Calculated properties

formula & symmetry & case & functional & remark & result & observed \\
\hline
Ga4BSb5 & Imm2 & - & PET-OMAD-S (machine-learned potential) & - & Hill shear modulus 30.42 GPa; Young's modulus (Voigt–Reuss–Hill average) 77.00 GPa; Hill-averaged Poisson ratio 0.266; hardness (Vickers, empirical estimate) 4.593 GPa; polycrystalline longitudinal sound velocity 4.075 km s⁻¹; transverse elastic wave velocity in the polycrystal 2.302 km s⁻¹ & - \\
In3AlAs4 & P3m1 & -0.75% biaxial strain in the (0001) plane & DFT-LDA & - & total energy per atom referenced to zero strain 1.267 meV atom⁻¹; average in-plane stress (σxx + σyy)/2 (tensile > 0) -1.022 GPa & - \\
ScAg2Si2 & I4/mmm & - & r2SCAN meta-GGA & - & electronic DOS in a window of about ±0.2 eV centered on the Fermi energy 0.245 states/eV per atom; Hill shear modulus 43.09 GPa; Young's modulus (Voigt–Reuss–Hill average) 114.3 GPa; second-order elastic constant C11 145.6 GPa; second-order elastic constant C12 91.59 GPa; second-order elastic constant C13 82.51 GPa & - \\
BaAuGa3 & I4mm & - & optB86b-vdW & - & computed energy band gap 0.00 eV & - \\
AgCuAsO4 & I-4 & +4.5% shear, axes [100] and [001] & r2SCAN meta-GGA & - & magnetic moment 0.14 μB per atom & - \\
Ge2N2O & Imm2 & +1.6% biaxial strain in the (001) plane & MACE-MPA-0+D3(BJ) (machine-learned potential) & - & atomic volume 13.9 Å3/atom & unstrained Ge2N2O (Cmc21): volume = 13.68 Å³/atom (diffraction) \\
Sr3AlO & Pm-3m & - & DFT (PBEsol) & - & Hill-averaged Poisson ratio 0.303; polycrystalline longitudinal sound velocity 4.275 km s⁻¹; transverse elastic wave velocity in the polycrystal 2.273 km s⁻¹; Debye temperature from elastic wave velocities 252.6 K & - \\
SrCa2Zn & P4/mmm & - & PET-OMat-S (machine-learned potential) & - & formation energy -0.11 eV per atom & - \\
CsLaTe2 & R3m & - & TASK & - & direction-averaged hole mass mh (harmonic mean) 0.738 m₀ & - \\
SrAl2S4 & I422 & -0.8% biaxial strain parallel to (110) & DFT (PBEsol) & - & atomic volume 22.5 Å3/atom & - \\
wolframite InTaO4 & - & - & r2SCAN meta-GGA & - & ⟨ε∞⟩ 4.494; isotropically averaged refractive index n(λ → ∞) 2.120 & - \\
Au4Ag3 & I4/mmm & - & HSE06 hybrid DFT & - & atomic volume 17.6 Å3/atom & - \\
Ba4Y3LuO10 & Cm & - & MACE-MPA-0 (machine-learned potential) & - & compression modulus 87 GPa & - \\
Cd5Be3Se4Te4 & R3m & - & r2SCAN meta-GGA & - & me* 0.15 m₀ & - \\
ordered SnS1.75Te0.25 & R3m & - & DFT (PBEsol) & - & compression modulus 39 GPa & - \\
ordered Zr0.5Ti0.5NiGe2 & P4mm & under 20 GPa & rev-vdW-DF2 & - & atomic volume 13.7 Å3/atom & - \\
CuNiGe3O8 & Cm & - & PBEsol+U & doubtful & me* 4.37 m₀ & - \\
Ca2SF2 & I4/mmm & - & PET-MAD-S 1.6+D3(BJ) (machine-learned potential) & - & ω_max(Γ) of the simulation cell 436.1 cm-1 & - \\
Al3NPAs & P3m1 & +1% biaxial strain parallel to (11-20) & TM & - & atomic volume 17.6 Å3/atom & - \\
Nb2VMo & Fm-3m & - & r2SCAN meta-GGA & - & atomic volume 16.2 Å3/atom & - \\
MgCd3O4 & P-43m & +1.5% uniaxial strain along [110] & HSE12 & - & min. optical phonon freq. at Γ (imag. as negative) 87.25 cm-1 & - \\
MgCdHgSnO4 & Cm & - & PET-OMat-S (machine-learned potential) & without LO-TO splitting & highest-frequency Γ mode without LO–TO splitting 545 cm-1 & - \\
Cu2Al3 & P-3m1 & +1.2% shear, axes [11-20] and [0001] & r2SCAN meta-GGA & without LO-TO splitting & highest-frequency Γ mode without LO–TO splitting 360 cm-1 & - \\
La2CuO2 & I4/mmm & - & DFT (PBEsol) & - & compression modulus 59 GPa & - \\
ZnCd5S2Te4 & P3m1 & - & r2SCAN meta-GGA & - & formation energy -0.62 eV per atom & - \\
ordered Mg1.5Zn0.5OS & Pmm2 & - & r2SCAN meta-GGA & - & me* 0.31 m₀ & - \\
LiIrSe2 & P-3m1 & - & DFT (PBEsol) & without LO-TO splitting & highest-frequency Γ mode without LO–TO splitting 321 cm-1 & - \\
Ba2LaTaO6 & R-3 & +2.4% uniaxial deformation along [1-100] & r2SCAN-L & doubtful: a reported test of magnetic order or of stability may not show what is said of it & total energy per atom referenced to zero strain 2.118 meV atom⁻¹ & - \\
MgYAl4 & P-3m1 & - & DFT (PBEsol) & - & electronic DOS in a window of about ±0.4 eV centered on the Fermi energy 0.459 states/eV per atom & - \\
Y2C electride & R-3m & +1.6% biaxial strain parallel to (0001) & HSE12s & without LO-TO splitting & highest-frequency Γ mode without LO–TO splitting 385 cm-1 & - \\
Sc3RuGa3Ge2 & P-62m & - & SevenNet-0 (machine-learned potential) & - & compression modulus 98 GPa & - \\
Na2TeO4 & I4/mmm & - & SevenNet-l3i5 (machine-learned potential) & - & formation energy -1.32 eV per atom & Na2TeO4 (phase not stated): formation enthalpy = -313 kcal/mol, or -1.94 eV/atom (298 K) \\